{"formula": "SrCu₂O₄", "sg": "P4/mnc", "xc": "DFT (r2SCAN)", "bulk modulus [GPa]": 70}
{"formula": "Y₆In₃O₂", "sg": "I4/mmm", "xc": "DFT (r2SCAN)", "bulk modulus [GPa]": 70}
{"formula": "KHoO₂", "sg": "R3̄m", "xc": "DFT (r2SCAN)", "bulk modulus [GPa]": 93}
{"formula": "CaIr2GaGe", "sg": "I4mm", "xc": "DFT (r2SCAN)", "bulk modulus [GPa]": 126}
{"formula": "TiSiO₃", "sg": "C2/m", "xc": "r2SCAN+U+rVV10", "bulk modulus [GPa]": 144}
{"formula": "HoMoO₄Cl", "sg": "C2/m", "xc": "r2SCAN+rVV10", "bulk modulus [GPa]": 85}
{"formula": "CaHf₁₅O₃₁", "sg": "P1", "xc": "DFT (r2SCAN)", "bulk modulus [GPa]": 208}
{"formula": "Mg₄In", "sg": "P2₁/m", "xc": "DFT (r2SCAN)", "bulk modulus [GPa]": 43}
{"formula": "ordered HgTe₀.₅Se₀.₂₅S₀.₂₅", "sg": "I4̄", "xc": "r2SCAN+rVV10", "bulk modulus [GPa]": 46}
{"formula": "Er3Cu3Sb4", "sg": "I-43d", "xc": "DFT (r2SCAN)", "bulk modulus [GPa]": 85}
{"formula": "Mo₃MnB₄", "sg": "Pmm2", "xc": "DFT (r2SCAN)", "bulk modulus [GPa]": 290}
{"formula": "AlGeO3", "sg": "P-31m", "xc": "r2SCAN+rVV10", "bulk modulus [GPa]": 149}
{"formula": "Ta₃Ru₅B₂", "sg": "P4/mbm", "xc": "r2SCAN+rVV10", "bulk modulus [GPa]": 312}
{"formula": "Ru₃Al₂Si₄", "sg": "Cmcm", "xc": "DFT (r2SCAN)", "bulk modulus [GPa]": 201}
{"formula": "IrAsSe", "sg": "P2₁3", "xc": "r2SCAN+rVV10", "bulk modulus [GPa]": 174}
{"formula": "Na₂Ti₂Si₂O₉", "sg": "Pbcn", "xc": "r2SCAN+U", "bulk modulus [GPa]": 110}
{"formula": "La₃Se₄", "sg": "I4̄3d", "xc": "r2SCAN+rVV10", "bulk modulus [GPa]": 73}
{"formula": "MgZrNiZn3", "sg": "R3m", "xc": "DFT (r2SCAN)", "bulk modulus [GPa]": 112}
{"formula": "YPd₃Au₂", "sg": "P6/mmm", "xc": "DFT (r2SCAN)", "bulk modulus [GPa]": 143}
{"formula": "Pd₃Sn₂Sb", "sg": "Pnma", "xc": "r2SCAN+rVV10", "bulk modulus [GPa]": 107}
{"formula": "ScCoGa₅", "sg": "P4/mmm", "xc": "DFT (r2SCAN)", "bulk modulus [GPa]": 105}
{"formula": "ordered AlSb₀.₇₅As₀.₂₅", "sg": "I4̄2m", "xc": "r2SCAN+rVV10", "bulk modulus [GPa]": 62}
{"formula": "LiSnCl₃", "sg": "R3c", "xc": "r2SCAN+rVV10", "bulk modulus [GPa]": 16}
{"formula": "Cd5OS4", "sg": "I-4", "xc": "r2SCAN+D4", "bulk modulus [GPa]": 70}
{"formula": "Zr₃InN", "sg": "Cmcm", "xc": "DFT (r2SCAN)", "bulk modulus [GPa]": 134}
{"formula": "MoZn₇Ge₈As₁₂P₄", "sg": "P1", "xc": "DFT (r2SCAN)", "bulk modulus [GPa]": 73}
{"formula": "double perovskite CaMnTi₂O₆", "sg": "P4₂mc", "xc": "r2SCAN+U", "bulk modulus [GPa]": 186}
{"formula": "Mn₆Co₅Al", "sg": "Cmmm", "xc": "DFT (r2SCAN)", "bulk modulus [GPa]": 78}
{"formula": "YAgSb₂", "sg": "P4/nmm", "xc": "DFT (r2SCAN)", "bulk modulus [GPa]": 70}
{"formula": "Cr₃N", "sg": "C222₁", "xc": "DFT (r2SCAN)", "bulk modulus [GPa]": 125}
{"formula": "CuMnO2", "sg": "C2/m", "expt.": "bulk modulus = 116 GPa (monoclinic distorted delafossite, powder, synchrotron XRD in diamond anvil cell)", "xc": "DFT (r2SCAN)", "bulk modulus [GPa]": 129}
{"formula": "SrVTeO₆", "sg": "P3̄1c", "xc": "DFT (r2SCAN)", "bulk modulus [GPa]": 104}